Calculated properties

Within GGA-PBE, tetragonal MgZrOs₂C₄ (#99) (-1% biaxial strain in the (110) plane) is found to have a lattice parameter a of 3.673 Å, a unit cell dimension c of 7.223 Å, a density of 9.272 g/cm^3, an average nearest-neighbor distance ⟨d_NN⟩ of 1.770 Å, a shortest Mg–neighbor distance in the first coordination shell of 2.113 Å and a longest Mg bond length in the first coordination shell of 2.113 Å. Within MACE-MPA-0 (machine-learned potential), monoclinic ordered Si₀.₅Ge₀.₅ (#6) (-2% uniaxial strain along [001]) is found to have an E(ε) − E(0) of 3.241 meV atom⁻¹ and a uniaxial stress (tension positive) of -2.378 GPa. Within PET-OMat-S (machine-learned potential), orthorhombic In₂GaAsSb₂ (#44) (+3.6% biaxial strain in the (010) plane, other dimensions held) is found to have a lowest zone-centre optic mode frequency (negative when imaginary) of 45.84 cm⁻¹. Ru (-1.6% biaxial strain in the (10-10) plane) was studied in PET-OMat-S (machine-learned potential) (remark: without LO-TO splitting), where its highest-frequency Γ mode without LO–TO splitting equals 273 cm⁻¹. Within HSE06@PBE, rhombohedral CdZnSi₂S₆ (#146) is found to have a calculated VBM–CBM gap of 2.38 eV. Within GGA-PBEsol, tetragonal Sr₂ZnN₂ (#139) (+1% biaxial strain in the (100) plane) (remark: doubtful) is found to have a mean high-frequency relative permittivity of 6.435 and a n_avg (long-wavelength limit, mean over directions) of 2.537. Within r²SCAN, orthorhombic Li₂PdSe₂ (#71) is found to have a formation energy of -0.91 eV per atom. orthorhombic W₂IrAg (#25) was studied in MACE-MPA-0 (machine-learned potential), where its bulk modulus B equals 276 GPa. In the lab, FePd (CuAuI type, P4/mmm) at ambient pressure shows an ordered moment of 2.85 μB (for Fe). rhombohedral FePd (#166) (at 1.5 GPa) was studied in AM05, where its density of electronic states g(E) within roughly 0.2 eV on either side of the Fermi level equals 0.855 states/eV per atom, its average Fermi velocity equals 3.858 10⁵ m/s, its spin polarisation of the electronic states near the Fermi level equals -67.19 %, its max. atomic spin moment m_s equals 2.836 μ_B and its enthalpy per atom referenced to the CsCl-type polymorph equals -74.35 meV atom⁻¹. As measured, GeO2 (P42/mnm) has a volume of 9.26 Å³/atom (diffraction). Within PBEsol+D3, monoclinic GeO₂ (#15) is found to have a cell volume per atom of 14.1 Å3/atom. Within PBE+D3(BJ), InSb3Se3Te3 (R3m) is found to have a cell volume per atom of 28.4 Å3/atom. 4H-Ge (#194) (-1.5% biaxial strain in the (0001) plane) was studied in PET-OMAD-S (machine-learned potential), where its lowest zone-centre optic mode frequency (negative when imaginary) equals 47.46 cm⁻¹. An atomically thin sheet of WSSe was studied in GGA-PBE (remark: doubtful), where its ionisation energy equals 5.77 eV. Within LDA, rhombohedral MgSc₄CdAl₂ (#166) is found to have a cell volume per atom of 19.5 Å3/atom. Within r²SCAN, orthorhombic SiO₂ (#20) (+2% biaxial strain in the (001) plane) is found to have an E(ε) − E(0) of 1.600 meV atom⁻¹ and a mean in-plane stress (negative in compression) of 1.272 GPa. Within r²SCAN, an atomically thin sheet of NbSe₂ (remark: without LO-TO splitting) is found to have a highest-frequency Γ mode without LO–TO splitting of 295 cm⁻¹.